CsSnClI$_2$ (#123) / DFT (PBEsol) (remark: doubtful: it includes the strain energy of another functional's geometry) / formation energy -1.24 eV/atom
Li$_4$In$_2$SbAs (#123), periodic 1/1 multilayer / PET-OMAD-S (machine-learned potential) (remark: doubtful: it relaxed to a cell whose proportions differ from the given one's by over 8%) / formation energy -0.36 eV/atom
YPtZn (I4mm) / PW91 / formation energy -0.80 eV/atom
HfZrTaNbSe8 (Pm), 2 + 2 superlattice / r²SCAN+D3(BJ) / formation energy -1.22 eV/atom
Cu$_2$PdSn (#31) / DFT-LDA (remark: doubtful: it includes the strain energy of another functional's geometry) / formation energy -0.22 eV/atom
Ag$_3$Au$_3$Sn$_2$ (#187) / r²SCAN+D3(BJ) (remark: doubtful: it includes the strain energy of another functional's geometry) / formation energy -0.02 eV/atom
CoNiB2 (Amm2) / SCAN (remark: doubtful: it includes the strain energy of another functional's geometry) / formation energy -0.26 eV/atom
TiNbCo$_2$Pt$_2$Al$_2$ (#47), periodic 1/1 multilayer / SCAN (remark: doubtful: it includes the strain energy of another functional's geometry) / formation energy -0.68 eV/atom
Cs$_2$SnPbCl$_6$ (#123), periodic 2/2 multilayer / DFT (PBEsol) / formation energy -1.51 eV/atom
YGe2 (P6/mmm) / DFT (PBE) (remark: doubtful: it includes the strain energy of another functional's geometry) / formation energy -0.50 eV/atom
HfCo$_2$ (#227) / DFT (PBEsol) / formation energy -0.40 eV/atom; vs expt.: formation enthalpy -118 kJ/mol (by direct synthesis calorimetry)
TiTaWVC2 (Pm), 1 + 1 superlattice / DFT (PBEsol) (remark: doubtful: it includes the strain energy of another functional's geometry) / formation energy -0.52 eV/atom
Li4Ag2BiSb (P-4m2), 1 + 1 superlattice / DFT (r2SCAN) / formation energy -0.46 eV/atom
ZrAsBr, isolated sheet / PBE+D3(BJ) / formation energy -0.90 eV/atom
Ga$_3$AlSb$_2$As$_2$ (#25), periodic 2/2 multilayer / DFT (PBE) (remark: doubtful: it includes the strain energy of another functional's geometry) / formation energy -0.25 eV/atom
In$_2$PSb (#160) / DFT (r2SCAN) / formation energy -0.24 eV/atom
BaSrZrSnO6 (P4/mmm), 2 + 2 superlattice / DFT (PBEsol) / formation energy -2.86 eV/atom
Ti$_2$TaNbRu$_4$ (#123) / DFT (PBEsol) / formation energy -0.50 eV/atom
TiTaW (#74) / DFT (r2SCAN) / formation energy 0.00 eV/atom
FeCoSb2PS (Pm), 1 + 1 superlattice / TPSS (remark: doubtful: it includes the strain energy of another functional's geometry) / formation energy -0.26 eV/atom
Al$_3$PSbAs (#25), periodic 1/1 multilayer / MACE-MPA-0 (machine-learned potential) / formation energy -0.39 eV/atom
silver tantalate (#167) / DFT (PBEsol) / formation energy -2.05 eV/atom
CoRh (#129), periodic 4/4 multilayer / DFT (PBE) / formation energy 0.04 eV/atom
InAl$_2$N$_2$Sb (#44) / DFT (PBEsol) / formation energy -0.62 eV/atom
MgCdSi$_2$P$_4$ (#82) / DFT-LDA (remark: doubtful: it includes the strain energy of another functional's geometry) / formation energy -0.30 eV/atom
TiPtSe2Te2 (P3m1), 1 + 1 superlattice / PET-MAD-S 1.6 (machine-learned potential) / formation energy -0.74 eV/atom
PdPtGeSi (#7), periodic 2/2 multilayer / MACE-MPA-0 (machine-learned potential) / formation energy -0.53 eV/atom
Au$_2$AlPbO$_4$ (#187), periodic 2/2 multilayer / SevenNet-0 (machine-learned potential) / formation energy -1.10 eV/atom
TaCuS$_2$ (#186) / MACE-MPA-0 (machine-learned potential) / formation energy -0.78 eV/atom
B2 MgLi / SevenNet-l3i5 (machine-learned potential) / formation energy -0.06 eV/atom
Al2SeS, sheet / BLYP+D3 (remark: doubtful: it includes the strain energy of another functional's geometry) / formation energy -1.02 eV/atom
MgZnCd$_2$Te$_4$ (#25), periodic 2/2 multilayer / DFT (PBEsol) / formation energy -0.49 eV/atom